compound & symmetry & system & functional & remark & result & experimental value \\
\hline
Zr3V2NbN6 & #156 & - & r2SCAN+SOC & doubtful: it includes the strain energy of another functional's geometry & E_form -1.5 eV per atom & - \\
Sr2SbBr & P4/mmm & - & SOGGA & - & volume per atom 34 Å³ per atom & - \\
ZrNiGeSi & #31 & - & HSE & - & volume per atom 15 Å³ per atom & - \\
MgTiRuIr & #216 & ε_biax = +1% in the (111) plane & r²SCAN & without LO-TO splitting & highest Γ-point phonon frequency 350 1/cm & - \\
Rb3KNa4S4 & #107 & - & HSE & doubtful: it includes the strain energy of another functional's geometry & mixing energy relative to KNaS and RbNaS in the P4/nmm structure 2.239 meV per atom & - \\
AgMnO2 & #12 & +2% biaxial strain in (100), no Poisson relaxation & r²SCAN & not the ground state & net magnetization 1.0 μB per atom & - \\
Ba2TiOS3 & Immm & - & HSE & - & transverse elastic wave velocity in the polycrystal 2.816 km/s; θD^el 331.8 K & - \\
RbCN & Pmmn & - & AK13 & - & mean clamped-ion dielectric constant 1.855; zero-frequency electronic refractive index (directional average) 1.362 & - \\
Mg2HgZnS4 & #156 & - & GGA-PBEsol & - & θD^el 258.4 K & - \\
hexagonal Mn3Ge & - & ε_biax = +2.4% in the (11-20) plane & HSE & - & theoretical E_gap 0.0 eV & unstrained Mn3Ge (phase not stated): band gap = 0 eV (a metal, no gap) \\
Ba2SiS4 & Ama2 & - & r²SCAN & without LO-TO splitting & highest Γ-point phonon frequency 523 1/cm & - \\
cadmium metastannate (CdSnO3) & #11 & uniaxial [010] strain of -2.25%, laterally clamped & r2SCAN+D3(BJ) & - & theoretical minimum direct energy gap 1.469 eV & unstrained CdSnO3 (Pnma): optical gap = 3.0 eV (at an unstated temperature) \\
Sn2Ge3C & #156 & ε_biax = +1.2% in the (10-10) plane & GGA-PBEsol & without LO-TO splitting & highest Γ-point phonon frequency 570 1/cm & - \\
ZrS3 & P21/m & +2% uniaxial strain along [100], other dimensions held & PET-OMat-S+D3(BJ) (machine-learned potential) & - & frequency of the lowest Γ-point optical mode (negative values denote imaginary frequencies) 73.29 1/cm & - \\
Ba2AuO2F & R-3m & - & GGA-PBEsol & without LO-TO splitting & highest Γ-point phonon frequency 593 1/cm & - \\
CsAlSe2 & #40 & - & vdW-DF-cx & doubtful: it includes the strain energy of another functional's geometry & E_form -1.2 eV per atom & - \\
SrZrSi2O7 & Cmcm & - & r2SCAN+D3(BJ) & - & reciprocal of the direction-averaged inverse hole effective mass 3.681 m_0 & - \\
Na4BaSb2 & #166 & - & r²SCAN & - & electron effective mass m* 0.14 m_0 & - \\
Cd6TiO8 & Fm-3m & - & GGA-PBEsol & - & volume per atom 13 Å³ per atom & - \\
Nb6IrRh & #200 & - & GGA-PBEsol & - & volume per atom 17 Å³ per atom & - \\
Al3PAs2 & #119 & +1.6% biaxial strain in (110), no Poisson relaxation & GFN1-xTB (tight binding) & - & frequency of the lowest Γ-point optical mode (negative values denote imaginary frequencies) 66.27 1/cm & - \\
Cr8Al3B & #89 & - & MACE-MPA-0 (machine-learned potential) & - & Voigt–Reuss–Hill shear modulus 58.64 GPa; Hill-averaged Young's modulus 155.9 GPa; C11 226.8 GPa; C12 179.5 GPa; C13 94.02 GPa; C33 207.8 GPa & - \\
Ga4P2AsSb & #115 & - & LDA & - & E_form -0.3 eV per atom & - \\
Ir2InAl & #123 & - & MACE-MPA-0 (machine-learned potential) & - & frequency of the lowest Γ-point optical mode (negative values denote imaginary frequencies) 71.20 1/cm & - \\
MgLiVO4 & #63 & - & M08-HX & - & theoretical minimum direct energy gap 8.899 eV & band gap = 3.43 eV (powder, UV-Vis diffuse reflectance) \\
In2Ga2STe3 & #156 & - & rVV10 & - & volume per atom 32 Å³ per atom & - \\
lanthanum sulfoiodide (LaSI) & #166 & - & r2SCAN+D3(BJ) & - & volume per atom 35 Å³ per atom & - \\
Tl2GeClBr3 & #71 & - & HSE & - & frequency of the lowest Γ-point optical mode (negative values denote imaginary frequencies) -128.3 1/cm & - \\
Li2CdSiSe2STe & #8 & - & HSE & - & theoretical E_gap 2.5 eV & - \\
LaCo2SiAs & I4mm & - & GGA-PBEsol & - & volume per atom 16 Å³ per atom & - \\
Be3Zn3S5Se & #156 & ε_biax = +1% in the (0001) plane & GGA-PBEsol & - & frequency of the lowest Γ-point optical mode (negative values denote imaginary frequencies) 46.26 1/cm; mean clamped-ion dielectric constant 5.881; zero-frequency electronic refractive index (directional average) 2.425; birefringence (ne − no) 0.021 & - \\
β-GaSe & P63/mmc & at 2 GPa & rev-vdW-DF2 & - & frequency of the lowest Γ-point optical mode (negative values denote imaginary frequencies) 28.09 1/cm; Tr(κL)/3 at 300 K 13.65 W m-1 K-1; in-plane (⊥ c) lattice thermal conductivity at 300 K 18.71 W m-1 K-1; c-axis κ_lat at 300 K 3.543 W m-1 K-1; isotropic average of the lattice thermal conductivity tensor at 300 K in the absence of isotopic disorder 14.28 W m-1 K-1 & GaSe (P-6m2) at ambient pressure: thermal conductivity = 2 W/(m K) (single crystal, along c, 300 K, read from curves of Guseinov & Rasulov 1966); GaSe (phase not stated) at ambient pressure: thermal conductivity = 9 W/(m K) (in the basal plane) \\